Calculated properties

Task: estimate the MACE-MPA-0 (machine-learned potential) result for Sc2Mn2Ga2C [#12].
Answer: volume 14.7 Å³/atom

Q: What does SevenNet-0 (machine-learned potential) give for Ge6TeSe5 [#8]?
A: The volume is 25.3 Å³/atom.

Q: What does PET-OMAD-S (machine-learned potential) give for Ba2In5AlGa2 [P-4m2]?
A: The volume is 26.3 Å³/atom.

Q: What does HSE06 give for Ga4Al2PSb2As3 [#1]?
A: The volume is 24.3 Å³/atom.

Q: What does HSE06 give for HgZn2S2Te [#44]?
A: The volume is 24.5 Å³/atom.

Q: What does PET-OMat-S+D3(BJ) (machine-learned potential) give for GaGeTe [#12]?
A: The volume is 27.7 Å³/atom.

Task: estimate the r2SCAN+rVV10 result for Hf2AgZn2 [P4/mbm].
Answer: volume 17.5 Å³/atom

Task: estimate the MACE-MPA-0 (machine-learned potential) result for LaRuIrP2 [#119].
Answer: volume 18.0 Å³/atom

Task: estimate the HSE06 result for RbNaPb2As2 [#8].
Answer: volume 32.3 Å³/atom

Q: What does HISS give for Ba3RaF8 [#221]?
A: The volume is 20.2 Å³/atom.

Q: What does PBEsol give for HgZn4Se4Te [#8]?
A: The volume is 24.6 Å³/atom.

Task: estimate the LDA result for rock-salt ScN [Fm-3m].
Answer: volume 10.8 Å³/atom
In experiments on it, the volume is 10.94 Å³/atom (diffraction).

Task: estimate the PBEsol result for zinc-blende BePo.
Answer: volume 24.6 Å³/atom

Q: What does PBEsol give for AgAlSiTeSe3 [P1]?
A: The volume is 25.3 Å³/atom.

Task: estimate the OFR2 result for Th2NBiO [#119].
Answer: volume 21.2 Å³/atom

Task: estimate the HSE06+D3 result for MgMoF6 [C2/m].
Answer: volume 12.9 Å³/atom

Task: estimate the PET-OMat-S (machine-learned potential) result for PdCuIn4 [P4/mmm].
Answer: volume 22.2 Å³/atom

Task: estimate the PBEsol result for Ca2PdAgP2 [Amm2].
Answer: volume 19.9 Å³/atom

Task: estimate the PET-OMAD-S (machine-learned potential) result for Ag2GeS3 [#9].
Answer: volume 21.5 Å³/atom
In experiments on Ag2GeS3 (Cmc21), the volume is 22.06 Å³/atom (diffraction).

Q: What does HSE06 give for V6CrOs5 [#71]?
A: The volume is 13.1 Å³/atom.

Task: estimate the r2SCAN result for Ga2Al3PSb4 [#5].
Answer: volume 27.3 Å³/atom

Task: estimate the MACE-MPA-0 (machine-learned potential) result for Ca3SnO [#123].
Answer: volume 23.1 Å³/atom
In experiments on Ca3SnO (Pm-3m), the volume is 22.59 Å³/atom (diffraction).

Q: What does PBEsol give for RuCo4Al2Si3 [#38]?
A: The volume is 11.1 Å³/atom.

Task: estimate the LDA result for AgInTeSe [#24].
Answer: volume 28.9 Å³/atom

Task: estimate the r2SCAN result for Co2PtSi2 [#127].
Answer: volume 11.6 Å³/atom

Q: What does vdW-DF-cx give for La2Sc2HfZrPt4 [C222]?
A: The volume is 22.5 Å³/atom.

Q: What does PBEsol give for Ta8V8Fe5Co3 [#89]?
A: The volume is 13.8 Å³/atom.

Q: What does r2SCAN+rVV10 give for SrIn2SnO6 [#148]?
A: The volume is 15.4 Å³/atom.

Task: estimate the MS-B86bl result for LaNiZn [P-62m].
Answer: volume 19.6 Å³/atom

Task: estimate the Stillinger-Weber (force field) result for CdHg2Zn2Te5 [#5].
Answer: volume 31.5 Å³/atom

Task: estimate the rVV10 result for NbTi2TeSe5 [#8].
Answer: volume 24.2 Å³/atom

Q: What does mBEEF give for Pt2CuAl [#47]?
A: The volume is 13.3 Å³/atom.